Calculations on K₂WBr₆ (#225) with DFT-PBE yield a volume of 33.3 Å³ per atom.
Calculations on CrMn2GaB4 (Pmmm) with DFT-PBEsol yield a volume of 8.4 Å³ per atom.
With r2SCAN+rVV10, we obtain for TiOsP (#62) a volume of 13.8 Å³ per atom.
Calculations on SrMnTc2O6 (Imm2) with r2SCAN+U yield a volume of 11.7 Å³ per atom.
With DFT (r2SCAN), we obtain for MoNi (#51) a volume of 12.9 Å³ per atom.
Calculations on BaBiF₆ (#1) with r2SCAN+rVV10 yield a volume of 15.4 Å³ per atom.
Calculations on CuZrNb₂S₆ (#193) (without spin polarization) with r2SCAN+rVV10 yield a volume of 18.0 Å³ per atom.
Calculations on CaPoO₃ (#173) with DFT (r2SCAN) yield a volume of 19.0 Å³ per atom.
Calculations on Ba₃MoTc₂O₉ (#12) with r2SCAN+U yield a volume of 13.3 Å³ per atom.
Calculations on cubic perovskite RbMnF₃ with DFT (r2SCAN) yield a volume of 15.1 Å³ per atom.
With DFT (r2SCAN), we obtain for LiTaMoO₆ (#113) a volume of 11.4 Å³ per atom.
Calculations on LuTaO₄ (#4) with DFT-PBE yield a volume of 11.9 Å³ per atom. Measurements on LuTaO4 (P2/c) find a volume of 11.92 Å³/atom (diffraction).
Calculations on HfTiMn₄Rh₆ (#12) with DFT (r2SCAN) yield a volume of 14.7 Å³ per atom.
With DFT (r2SCAN), we obtain for Re₅FeB₂ (#38) a volume of 12.0 Å³ per atom.
With r2SCAN+U, we obtain for CaNi3Mn4O12 (Im-3) a volume of 9.4 Å³ per atom.
With r2SCAN+U, we obtain for AgMn₂O₄ (#74) a volume of 11.6 Å³ per atom.